Computed values

- BaZnOS [P63mc]: hybrid DFT (HSE06) calculated direct gap E_g,dir 3.627 eV
- rhombohedral ZnSiN2 [R3m, No. 160], -1% (10-10) biaxial strain: ωB97X calculated direct gap E_g,dir 7.317 eV
- chalcopyrite MgSiAs2 [I-42d], -1% biaxial strain in the (110) plane: hybrid DFT (HSE06) calculated direct gap E_g,dir 1.771 eV; vs experiment: unstrained MgSiAs2 (I-42d): optical gap = 1.83 eV (at an unstated temperature)
- ilmenite-type MgGeO3 [R-3, No. 148], uniaxial [0001] strain of +1%, laterally clamped: ωB97X calculated direct gap E_g,dir 11.11 eV; vs experiment: unstrained MgGeO3 (Pbca): optical gap = 5.68 eV (polycrystal, 295 K, diffuse reflectance)
- montroydite (HgO) [Pnma], +1.12% shear strain between [100] and [001]: HSE12 calculated direct gap E_g,dir 3.459 eV
- monoclinic Zn2SnTl2Te4 [C2/m, No. 12]: WC calculated direct gap E_g,dir 0.712 eV
- orthorhombic Cd4MgSeTe4 [Imm2, No. 44]: mBJ calculated direct gap E_g,dir 1.860 eV
- tetragonal Al2GaP2Sb [I-4m2, No. 119]: hybrid DFT (HSE06) calculated direct gap E_g,dir 1.774 eV
- CsNbCl6 [R-3]: hybrid DFT (HSE06) calculated direct gap E_g,dir 3.573 eV
- hexagonal HfSiO4 [P63mc, No. 186]: DFT (r2SCAN) calculated direct gap E_g,dir 5.382 eV
- orthorhombic Zn2SrO3 [Immm, No. 71]: DFT (PBEsol) calculated direct gap E_g,dir 1.921 eV
- Zr3Pt4Sb4 [I-42m]: hybrid DFT (HSE06) calculated direct gap E_g,dir 1.912 eV